How well do first-principles methods describe NaFe(PO4)F (Pbcn)?

Volume
- calculated, r2SCAN+U: 12.79 Å³/atom
- experiment: 12.87 Å³/atom (293 K, diffraction)